Simulation summary

| crystal | space group | system | lab value | functional | remark | result |
|---|---|---|---|---|---|---|
| Pd<sub>8</sub>In<sub>2</sub>As | P4/mmm | - | - | DFT-r2SCAN | - | volume 16 Å³/atom |
| YMoB<sub>4</sub> | Pbam | temperature: 300 | - | Boltzmann equation in the hybrid HSE06 | - | mean lattice thermal conductivity at 300 K by the Boltzmann equation in HSE06 49.35 W/(m K); lattice thermal conductivity in its worst direction at 300 K by the Boltzmann equation in HSE06 44.71 W/(m K); ratio of the best direction's lattice thermal conductivity to the worst's at 300 K by the Boltzmann equation in HSE06 1.22; mean width of the phonons, as a share of their frequency, at 300 K by the Boltzmann equation in HSE06 0.36 %; share of the lattice thermal conductivity that is tunnelling between modes at 300 K by the Boltzmann equation in HSE06 0.57 % |
| InGaN<sub>2</sub> | P3m1 | - | - | DFT-r2SCAN | - | lattice thermal conductivity along a at 300 K by the Boltzmann equation in r2SCAN 83.15 W/(m K); lattice thermal conductivity along b at 300 K by the Boltzmann equation in r2SCAN 83.15 W/(m K); lattice thermal conductivity along c at 300 K by the Boltzmann equation in r2SCAN 64.77 W/(m K); free path beyond which half of the heat is carried at 300 K by the Boltzmann equation in r2SCAN 214.6 nm; mean lattice thermal conductivity with one isotope of each element at 300 K by the Boltzmann equation in r2SCAN 80.44 W/(m K); share of the heat-carrying phonons' scattering that is by four-phonon collisions at 300 K by the Boltzmann equation in r2SCAN 6.0 % |
| Sr<sub>2</sub>Ca<sub>2</sub>Bi<sub>2</sub>O | I4/mmm | - | - | G0W0 from r2SCAN (with r2SCAN's spin-orbit coupling added) | - | computed least direct gap by G0W0 with spin-orbit coupling 1.44 eV; computed excess of the least direct gap over the band gap by G0W0 with spin-orbit coupling 0.13 eV |
| AgNb<sub>2</sub>Se<sub>4</sub> | Pmc2<sub>1</sub> | - | - | r2SCAN+rVV10 | - | largest atomic moment 0.34 μB; magnetisation 0.00 T; lead of parallel spins over the best other order -26 meV per magnetic atom |
| HfMoN | P4/nmm | - | - | r2SCAN, for the best-conducting or the mean polarisation | above a zero of ε1 at 1.07 eV that is too damped to count | energy of the lowest plasmon for the best-conducting or the mean polarisation 23.14 eV |
| FeSi-type RuGe | - | - | band gap 0.15 eV (B20 cubic, ceramic, electrical resistivity) | r2SCAN0 | - | computed least direct gap 1.52 eV; computed band gap with spin-orbit coupling 1.27 eV; density 10.40 g/cm³; energy above competing phases -70 meV/atom |
| monoclinic FePO4 | P21/c | - | - | r2SCAN+U, with HSE06's ε∞ | - | static dielectric constant 8 |